barium copper fluoride BaCuF4 [Cmc21, No. 36], uniaxial [100] strain of +1% by PBE -> density of states within about 0.4 eV of the Fermi energy 0.329 states/eV per atom
Sn2Hg6Se5Te3 [Pm, No. 6] by rVV10 -> density of states within about 0.4 eV of the Fermi energy 0.342 states/eV per atom
Nb2S3Te [Imm2] by r2SCAN+rVV10 -> density of states within about 0.4 eV of the Fermi energy 0.647 states/eV per atom
zinc oxide Zn3O4 [Fd-3m, No. 227], (111) in-plane biaxial strain of +2.4%, no out-of-plane cell relaxation by RPBE (remark: doubtful) -> density of states within about 0.4 eV of the Fermi energy 0.898 states/eV per atom
Si2CGe [Pm], -1.5% biaxial strain in the (001) plane by r2SCAN -> density of states within about 0.4 eV of the Fermi energy 0.115 states/eV per atom
Hf2WMo3N6 [P3m1], -1.6% uniaxial strain along [0001] by r2SCAN -> density of states within about 0.4 eV of the Fermi energy 0.390 states/eV per atom, strain energy 5.086 meV atom⁻¹, uniaxial tensile stress (negative in compression) -9.473 GPa
AlB2As3 [P-3m1], at 1.5 GPa by r2SCAN+rVV10 -> density of states within about 0.4 eV of the Fermi energy 0.311 states/eV per atom
HfZrTa2O8 [P-4m2] by PBE (remark: doubtful) -> density of states within about 0.4 eV of the Fermi energy 0.551 states/eV per atom
WMoGeSi3 [P4mm, No. 99], +2.4% (001) biaxial strain by LAK -> density of states within about 0.4 eV of the Fermi energy 0.098 states/eV per atom
TaMnAl10 [P312] by PBE -> density of states within about 0.4 eV of the Fermi energy 0.280 states/eV per atom
hafnium tantalum niobium oxide HfTa2NbO8 [Imm2, No. 44], -3% axial strain along [010] at fixed cross-section by rev-vdW-DF2 -> density of states within about 0.4 eV of the Fermi energy 0.346 states/eV per atom
Ca5Ge3H [I4/mcm, No. 140], sheared by +6.75% between the [100] and [001] axes by r2SCAN+D3(BJ) (remark: doubtful) -> density of states within about 0.4 eV of the Fermi energy 0.409 states/eV per atom
tantalum titanium carbide Ta2TiC3 [C2/m, No. 12], uniaxial [100] strain of -3% by PBE -> density of states within about 0.4 eV of the Fermi energy 0.299 states/eV per atom, strain energy 19.07 meV atom⁻¹, uniaxial tensile stress (negative in compression) -19.59 GPa
Cu-Au-Ag-In compound CuAuAg6In4 [Cm, No. 8] by PBEsol -> density of states within about 0.4 eV of the Fermi energy 0.291 states/eV per atom
TaNbCN [P3m1, No. 156], using the TaMoCN cell parameters by PBEsol -> density of states within about 0.4 eV of the Fermi energy 0.466 states/eV per atom
ZrVP [Pnma], -1% biaxial strain in the (100) plane by PBEsol -> density of states within about 0.4 eV of the Fermi energy 0.497 states/eV per atom, strain energy 3.597 meV atom⁻¹, average in-plane normal stress (+ tensile, − compressive) -3.567 GPa
titanium niobium nitride TiNbN2 [Imma, No. 74] by PBEsol -> density of states within about 0.4 eV of the Fermi energy 0.422 states/eV per atom
Ir-Fe-Pt compound IrFe2Pt [P4/mmm, No. 123] by PBEsol -> density of states within about 0.4 eV of the Fermi energy 0.870 states/eV per atom, largest local spin magnetic moment μ_spin 2.697 Bohr magnetons; vs lab value: FePt0.5Ir0.5 (alloy): ordered moment 3 μB (powder, for Fe, neutron diffraction)
ZrMoSi4 [P2], +1.6% uniaxial strain along [001] by LDA -> density of states within about 0.4 eV of the Fermi energy 0.301 states/eV per atom, strain energy 2.975 meV atom⁻¹, uniaxial tensile stress (negative in compression) 4.163 GPa
tungsten molybdenum carbide WMo6C7 [P-6m2, No. 187], +0.8% (11-20) biaxial strain by PBEsol -> density of states within about 0.4 eV of the Fermi energy 0.215 states/eV per atom, strain energy 3.172 meV atom⁻¹, average in-plane normal stress (+ tensile, − compressive) 6.461 GPa
tantalum niobium tungsten oxide Ta2NbWO8 [C2/m, No. 12], -2.4% (001) biaxial strain by PBE -> density of states within about 0.4 eV of the Fermi energy 0.416 states/eV per atom, strain energy 12.58 meV atom⁻¹, average in-plane normal stress (+ tensile, − compressive) -7.229 GPa
HfFe6Ge6-type LuMn6Sn6, ferromagnetic order by PBE -> density of states within about 0.4 eV of the Fermi energy 0.578 states/eV per atom, near-E_F spin polarization -17.40 %, largest local spin magnetic moment μ_spin 2.332 Bohr magnetons; vs lab value: LuMn6Sn6 (P6/mmm): ordered moment 2.15 μB (for Mn, 2 K, neutron diffraction)
cobalt nickel silicide CoNi3Si8 [Pm-3m, No. 221] by LAK (remark: doubtful) -> density of states within about 0.4 eV of the Fermi energy 0.133 states/eV per atom
C14 Laves phase ScRe2 by PBE -> density of states within about 0.4 eV of the Fermi energy 0.707 states/eV per atom